According to hybrid DFT (HSE06), SbAs3Te6 [P21/m] has a lattice constant a of 11.88 Å, a lattice constant b of 4.072 Å, a lattice constant c of 13.76 Å, a density of 5.737 g/cm³, a mean distance to the nearest neighbour of 2.715 Å and a β of the conventional cell of 104.7 °.
According to DFT (r2SCAN), Mo2VSi2 [#127] (+1.2% equibiaxial strain in (001)) has a lattice constant a of 6.534 Å, a lattice constant c of 3.291 Å, a density of 7.069 g/cm³, a mean distance to the nearest neighbour of 2.492 Å, a shortest distance from V to its first shell of neighbours of 2.549 Å and a longest distance from V to its first shell of neighbours of 2.549 Å.
According to DFT (r2SCAN), ZnHg2SSe2 [P3m1] (at 3 GPa) has a lattice constant a of 3.838 Å, a lattice constant c of 9.616 Å, a density of 8.887 g/cm³, a mean distance to the nearest neighbour of 2.694 Å, a shortest distance from Hg to its first shell of neighbours of 2.781 Å and a longest distance from Hg to its first shell of neighbours of 2.824 Å.
At the DFT (r2SCAN) level, Ti5Ta [#189] (+1.2% strain applied along the [0001] axis) shows a lattice constant a of 5.060 Å, a lattice constant c of 4.756 Å, a density of 6.619 g/cm³, a mean distance to the nearest neighbour of 2.906 Å, a shortest distance from Ta to its first shell of neighbours of 2.907 Å and a longest distance from Ta to its first shell of neighbours of 2.921 Å.
At the hybrid DFT (HSE06) level, ordered Sc0.375Ga0.125Al0.5N [#8] shows a lattice constant a of 21.04 Å, a lattice constant b of 3.265 Å, a lattice constant c of 5.753 Å, a density of 3.709 g/cm³, a mean distance to the nearest neighbour of 1.930 Å and a β of the conventional cell of 105.8 °.
According to DFT (r2SCAN), CuS2O7 [#2] has a lattice constant a of 5.022 Å, a lattice constant b of 6.767 Å, a lattice constant c of 8.148 Å, a density of 2.940 g/cm³, a mean distance to the nearest neighbour of 1.509 Å and a shortest distance from O to its first shell of neighbours of 1.422 Å.
At the DFT (r2SCAN) level, YCo [#63] (-3% strain applied along the [100] axis) shows a lattice constant a of 3.979 Å, a lattice constant b of 10.41 Å, a lattice constant c of 3.846 Å, a density of 6.165 g/cm³, a mean distance to the nearest neighbour of 2.538 Å and a shortest distance from Y to its first shell of neighbours of 2.852 Å. In the lab, YCo (Cmcm) shows a = 4.106, b = 10.358, c = 3.906 Å (single-crystal and powder diffraction, on the paper's own axes).
At the DFT (r2SCAN) level, ordered Cs0.5Rb0.5CuF3 [#97] (at 6 gigapascals) (remark: doubtful) shows a lattice constant a of 5.845 Å, a lattice constant c of 7.898 Å, a mean distance to the nearest neighbour of 2.099 Å, a shortest distance from Cu to its first shell of neighbours of 1.886 Å and a longest distance from Cu to its first shell of neighbours of 1.974 Å.
According to DFT (r2SCAN), Ti4CoCu8Al3 [#123] has a lattice constant a of 2.887 Å, a lattice constant c of 25.68 Å, a density of 6.516 g/cm³, a mean distance to the nearest neighbour of 2.551 Å, a shortest distance from Co to its first shell of neighbours of 2.444 Å and a longest distance from Co to its first shell of neighbours of 2.444 Å.
At the DFT (r2SCAN) level, body-centered cubic Sn (at 3 gigapascals) shows a lattice constant a of 3.709 Å, a density of 7.728 g/cm³, a mean distance to the nearest neighbour of 3.212 Å, a shortest distance from Sn to its first shell of neighbours of 3.212 Å, a longest distance from Sn to its first shell of neighbours of 3.212 Å and a change in volume of -5.059 %. When Sn (white tin, I41/amd) at ambient pressure is measured, the density is 7.29 g/cm³ (288 K).
According to DFT (r2SCAN), SrAlGeH [P3m1] has a lattice constant a of 4.239 Å, a lattice constant c of 4.991 Å, a density of 4.025 g/cm³, a mean distance to the nearest neighbour of 2.117 Å, a shortest distance from H to its first shell of neighbours of 1.728 Å and a longest distance from H to its first shell of neighbours of 1.728 Å. In the lab, SrAlGeH (P3m1) shows a = 4.244 Å (powder diffraction).
At the DFT-PBEsol level, PuOs2 [P63/mmc] shows a lattice constant a of 5.278 Å, a lattice constant c of 8.593 Å, a density of 20.01 g/cm³ and a mean distance to the nearest neighbour of 2.749 Å. In the lab, it shows a = 5.337, c = 8.683 Å (X-ray diffraction) and a density of 19.2 g/cm³ (MgZn2 type, X-ray).
At the HSE06+D3 level, C5H12O4 [I-4] (at 4 GPa) shows a lattice constant a of 5.881 Å, a lattice constant c of 7.808 Å, a density of 1.675 g/cm³, a mean distance to the nearest neighbour of 1.071 Å, a shortest distance from O to its first shell of neighbours of 0.989 Å and a longest distance from O to its first shell of neighbours of 0.989 Å. Experiment gives C5H12O4 (I-4) at ambient pressure a = 6.087, c = 8.496 Å (15 K, diffraction).
According to DFT (r2SCAN), ZrCoZn5 [#123] (-0.8% equibiaxial strain in (001)) has a lattice constant a of 4.149 Å, a lattice constant c of 6.314 Å, a density of 7.290 g/cm³, a mean distance to the nearest neighbour of 2.537 Å, a shortest distance from Co to its first shell of neighbours of 2.429 Å and a longest distance from Co to its first shell of neighbours of 2.429 Å.
At the r²SCAN+D3(BJ) level, C18H14O2S2 [#2] (remark: doubtful: two programs disagree under rVV10) shows a lattice constant a of 3.808 Å.
According to hybrid DFT (HSE06), Sr3Nb2O8 [#166] has a lattice constant a of 5.967 Å, a lattice constant c of 19.99 Å, a density of 4.661 g/cm³ and a mean distance to the nearest neighbour of 1.978 Å.